Computed values

Task: estimate the GFN1-xTB (tight binding) result for hexagonal GaN ((0001) in-plane biaxial strain of +4.5%).
Answer: volume 13.9 Å³ per atom
In the lab, unstrained GaN (P63mc) shows a volume of 11.52 Å³/atom (diffraction).

Task: estimate the DFT-r2SCAN result for Hf4PtZn (space group C2/m).
Answer: volume 19.3 Å³ per atom

Task: estimate the revPBE result for CdMgSSe (space group Pmm2).
Answer: electron effective mass 0.18 electron masses

Q: What does DFT-PBE give for HfWO₄ (space group Pc) ((001) in-plane biaxial strain of +0.5%)?
A: The longest distance from W to its first shell of neighbours is 2.182 Å and the strain normal to the (001) plane is -0.499 %.

Q: What does DFT-r2SCAN give for ε-TiH2 (space group I4/mmm) (-1.6% biaxial strain in the (001) plane)?
A: The lowest optical phonon at the zone centre (negative if imaginary) is 1108 cm⁻¹.

Task: estimate the PET-OMAD-S (machine-learned potential) result for TaTi₃Si₂Ge₂ (space group Pmmm).
Answer: volume 15.2 Å³ per atom

Task: estimate the DFT-PBE result for CaZn₂ (space group P6/mmm) ((0001) in-plane biaxial strain of -1%).
Answer: volume 21.9 Å³ per atom

Q: What does DFT-PBEsol give for ordered SnS₀.₁₂₅Te₀.₈₇₅ (space group Pmmm) ((100) in-plane biaxial strain of -1%)?
A: The lattice constant a is 4.418 Å, the lattice constant b is 8.673 Å, the lattice constant c is 12.32 Å, the density is 6.594 g/cm³, the mean distance to the nearest neighbour is 3.034 Å and the shortest distance from Sn to its first shell of neighbours is 2.909 Å.